Computed values

formula  space group  system  method  remark  result  measured
Ti5 V7  P-3m1, No. 164  (10-10)-oriented surface, d<sub>slab</sub> = 8.6 Å  PBEsol  -  surface energy 2.1 J/m²  -
NiO  R-3m  V substituting for Ni, 1 in 26  PBEsol  -  theoretical widest gap near the Fermi level 0.712 eV; theoretical gap between filled and empty levels 0.000 eV  undoped NiO (R-3m): band gap 4.0 eV (powder, O K-edge x-ray emission and absorption)
Ga2 Rh2 Y1  P4/nmm, No. 129  (100)-oriented surface, d<sub>slab</sub> = 8.4 Å  HISS  doubtful: it includes the strain energy of another functional's geometry  surface energy 1.5 J/m²  -
Cu1 Ni1 Ru1 Ta1  Pmmm, No. 47  -  r²SCAN  -  density of states within about 0.4 eV of the Fermi level 0.338 states/eV per atom  -